Calculated properties

compound; symmetry; case; theory; remark; result; experimental value
ordered MgYRh₂Sn₀.₅Si₁.₅; C2/m, No. 12; -; vdW-DF2; -; near-Fermi-level density of states (DOS, window half-width ≈ 0.4 eV) 0.474 states/eV per atom; -
TiSHCl; R3m, No. 160; +1.6% biaxial strain in the (0001) plane; LDA; -; volume per atom 14.1 A^3/atom; -
hexagonal InN; -; -; PET-OMat-S+D3(BJ) (machine-learned potential); -; "modulus of rigidity (Hill average) 57.97 GPa; E_Hill 151.2 GPa; elastic stiffness coefficient c11 213.3 GPa; elastic stiffness coefficient c12 97.23 GPa; elastic stiffness coefficient c13 83.27 GPa; elastic stiffness coefficient c33 207.1 GPa"; "C12 104 GPa (298 K); InN (P63mc): C11 225 GPa (film, grazing-incidence inelastic x-ray scattering), C13 108 GPa (film, grazing-incidence inelastic x-ray scattering), C33 265 GPa (film, grazing-incidence inelastic x-ray scattering)"
Ir2Co3Rh; Pmm2; -; MACE-MPA-0 (machine-learned potential); -; "modulus of rigidity (Hill average) 132.8 GPa; E_Hill 340.2 GPa; Poisson's ratio (Hill) 0.281; vL (polycrystal) 5.532 km s⁻¹; vt (polycrystal) 3.055 km s⁻¹; Debye temperature derived from elastic moduli 432.0 K"; -
GaSb₃S₃Te₃; Pm, No. 6; -0.5% uniaxial strain along [010]; r²SCAN+D3(BJ); -; "d_max from Te to its first coordination shell 3.468 Å; average lateral strain 0.172 %"; -
SrSnTeO6; P312; -; MACE-MPA-0 (machine-learned potential); -; "modulus of rigidity (Hill average) 42.30 GPa; E_Hill 108.8 GPa; elastic stiffness coefficient c11 197.2 GPa; elastic stiffness coefficient c12 89.57 GPa; elastic stiffness coefficient c13 39.33 GPa; elastic stiffness coefficient c33 99.36 GPa"; -
Hf2ZrSiO8; P-42m; -; r²SCAN; -; calculated min. direct gap 4.423 eV; -
In₂GaTe₂S; P4mm, No. 99; -; HSE06+D3(BJ); doubtful: it includes the strain energy of another functional's geometry; E_f -0.14 eV atom⁻¹; -
Rb₂CaMgSb₂; P-4m2, No. 115; +1% uniaxial strain along [001], other dimensions held; PBEsol+D3; -; electron effective mass m* 0.14 m0; -
ordered InSb₀.₅As₀.₅; P-4m2, No. 115; +0.5% uniaxial strain along [110]; GGA-PBEsol; -; calculated electronic band gap 0.00 eV; InSb0.5As0.5 (alloy, zinc blende, F-43m): band gap 0.11 eV (film, 5 K, magneto-infrared transmission)
Pb₃HgTe₄; P4/mmm, No. 123; -; rMS-RPBEl; -; volume per atom 33.1 A^3/atom; -
V4GaGe; P4/mmm; -; r²SCAN+rVV10; -; calculated electronic band gap 0.00 eV; -
Ni₃Ag₃Sn₂; P4mm, No. 99; -3.6% biaxial strain in the (001) plane, other dimensions held; GGA-PBEsol; -; "near-Fermi-level density of states (DOS, window half-width ≈ 0.2 eV) 0.558 states/eV per atom; average in-plane stress (σxx + σyy)/2 (tensile > 0) -12.46 GPa"; -
CsCuSe; P6₃/mmc, No. 194; on the lattice of TlCuSe; HSE; -; calculated electronic band gap 1.90 eV; -
Ti₂ScN; R3m, No. 160; -; GGA-PBEsol; -; E_f -1.00 eV atom⁻¹; -
TiTa₃C₂; C2/m, No. 12; -; r²SCAN; -; volume per atom 13.7 A^3/atom; -
B₅AlN₄P₂; R3, No. 146; +0.5% biaxial strain in the (0001) plane; GFN1-xTB (tight binding); -; "hole effective mass mh* harmonically averaged over directions 0.626 m0; strain-induced change in total energy 0.688 meV/atom; average in-plane stress (σxx + σyy)/2 (tensile > 0) 2.368 GPa"; -
Ti₄NiGaN₂; P-6m2, No. 187; -1.5% uniaxial strain along [1-100]; LAK; -; near-Fermi-level density of states (DOS, window half-width ≈ 0.2 eV) 0.602 states/eV per atom; -
ordered Hg₀.₂₅Zn₀.₇₅Se₀.₂₅Te₀.₇₅; Amm2, No. 38; -; HSE; -; calculated min. direct gap 0.916 eV; -
C₆H₁₄As₄O₄Te₂; P-1, No. 2; -; r²SCAN+D3(BJ); -; calculated min. direct gap 0.821 eV; -
Rb2MgH4; I4/mmm; -; HSE; -; calculated min. direct gap 4.704 eV; -
BaPbSn₂O₆; Amm2, No. 38; +1% biaxial strain in the (001) plane; AM05; -; volume per atom 14.1 A^3/atom; -
Sr₂HfPtO₆; Fm-3m, No. 225; at 10 GPa; GGA-PBEsol; doubtful: two programs disagree under PBEsol; "refractive index n (λ = 193 nm) 2.905; extinction coefficient k at 193 nm 1.174"; -
Pd₅Si₂; C2/c, No. 15; -; GGA-PBEsol; -; E_f -0.64 eV atom⁻¹; -
Ti₄NbN₄; I4/m, No. 87; -; HSE; without LO-TO splitting; highest Γ-point phonon frequency 614 cm⁻¹; -
Hf₅ZrSn₂Ge; Amm2, No. 38; +2.4% uniaxial strain along [010]; SevenNet-0 (machine-learned potential); -; "strain-induced change in total energy 2.235 meV/atom; uniaxial stress (tension positive) 1.433 GPa"; -
SiSe2; Ibam; +0.75% uniaxial strain along [100]; rev-vdW-DF2; doubtful: it relaxed to a cell whose proportions differ from the given one's by over 8%; "hole effective mass mh* harmonically averaged over directions 1.227 m0; strain-induced change in total energy 0.014 meV/atom; uniaxial stress (tension positive) 0.051 GPa"; -
K2NbCl2Br4; C2/m; at 1.5 GPa; LDA; -; near-Fermi-level density of states (DOS, window half-width ≈ 0.2 eV) 0.942 states/eV per atom; -
Hf₃N₂; R-3c, No. 167; -; LDA; doubtful: it includes the strain energy of another functional's geometry; E_f -1.75 eV atom⁻¹; -
Fe₂YO; Imma, No. 74; -; HSE; -; maximum local spin moment 2.602 μ_B; -
La₂PdCuO₆; R-3, No. 148; -; PBEsol+DMFT; -; "largest paramagnetic-state d-shell local moment at long times 0.808 μ_B; largest instantaneous d-shell magnetic moment 1.115 μ_B"; -
Mn₂Ni₃; R-3m, No. 166; -2.4% biaxial strain in the (10-10) plane; GGA-PBEsol; doubtful; net spin moment 0.24 μB per atom; -